wurtzite BeSe in P63mc by r2SCAN => atomic volume 17.3 Å³ per atom
LiYS2 in R-3m, rhombohedral by B3LYP => computed energy band gap 3.25 eV
YCo2B2 in I4/mmm by PET-OMAD-S (machine-learned potential) => polycrystalline shear modulus in the Voigt-Reuss-Hill approximation 106.7 GPa, Hill Young's modulus EH 258.8 GPa, elastic tensor component C11 324.3 GPa, elastic tensor component C12 107.3 GPa, elastic tensor component C13 84.54 GPa, elastic tensor component C33 198.0 GPa
α-Sn in Fd-3m, -2.4% uniaxial strain along [110] by PBEsol => longitudinal wave velocity of the polycrystalline aggregate 3.607 km s⁻¹, vt (polycrystal) 1.970 km s⁻¹, elastic-constant Debye temperature TD 201.2 K [expt.: unstrained Sn (I41/amd): longitudinal speed of sound = 3320 m/s (298 K, rolled), transverse speed of sound = 1.7 km/s; unstrained Sn (gray, Fd-3m): Debye temperature = 210 K]
Nb2BAs in P63/mmc, hexagonal, same cell size and shape as Nb2CAs by PW91 => density of electronic states g(E) within roughly 0.2 eV on either side of the Fermi level 0.282 states/eV per atom
Li2AuSn in F-43m by PBEsol => bulk modulus B 66 GPa
3C-SiC in F-43m, cubic, uniaxial strain ε = -1% along [110] by GW (G0W0@PBE) => computed energy band gap 2.12 eV [expt.: unstrained SiC (β (cubic, 3C), F-43m): band gap = 2.3 eV]
rock-salt LiCl in Fm-3m, at 2 GPa by PET-MAD-S 1.6+D3(BJ) (machine-learned potential) => atomic volume 15.5 Å³ per atom [expt.: LiCl (Fm-3m) at ambient pressure: volume = 17.00 Å³/atom (diffraction)]
LiZnPS4 in I-4, tetragonal by PET-OMat-S+D3(BJ) (machine-learned potential) => directionally averaged lattice thermal conductivity κL at 300 K 3.817 W/m-K, phonon thermal conductivity κph in the plane normal to c at 300 K 3.432 W/m-K, c-axis κ_lat at 300 K 4.587 W/m-K, isotopically pure lattice thermal conductivity κ_pure at 300 K, averaged over x, y and z 3.847 W/m-K
Zn2SeO in P-4m2, tetragonal by PBEsol (remark: doubtful: the cell and its end members may not have kept one structure) => excess enthalpy over a mechanical mixture of F-43m ZnSe and F-43m ZnO 158.2 meV per atom
ZrS in P4/nmm, tetragonal by CHGNet 0.3.0 (machine-learned potential) => bulk modulus B 61 GPa
alpha-MoB2 in P6/mmm, hexagonal, external pressure of 15 GPa by r2SCAN => density of electronic states g(E) within roughly 0.2 eV on either side of the Fermi level 0.445 states/eV per atom, mean Fermi velocity ⟨vF⟩ 7.099 10⁵ m/s
BaLi5 in P6/mmm, hexagonal by PBEsol => density of electronic states g(E) within roughly 0.2 eV on either side of the Fermi level 0.837 states/eV per atom, polycrystalline shear modulus in the Voigt-Reuss-Hill approximation 4.63 GPa, Hill Young's modulus EH 12.35 GPa, elastic tensor component C11 18.81 GPa, elastic tensor component C12 8.82 GPa, elastic tensor component C13 9.70 GPa
delafossite CuAlO2 in R-3m, rhombohedral, biaxially strained by -0.5% in the (0001) plane by PET-OMAD-S (machine-learned potential) => energy difference ΔE with respect to the unstrained lattice 0.553 meV per atom, mean in-plane stress σ∥ (positive = tensile) -1.784 GPa
rhombohedral BaTiO3 in R3m, rhombohedral by GW (G0W0@LDA) => computed min. direct gap 4.295 eV [expt.: BaTiO3 (tetragonal, P4mm): smallest direct gap = 3.13 eV (single crystal, 298 K, from k^2 extrapolation, optical absorption edge)]
AlB2-type TaB2 in P6/mmm, hexagonal by LDA => atomic volume 8.8 Å³ per atom [expt.: volume = 8.93 Å³/atom (diffraction)]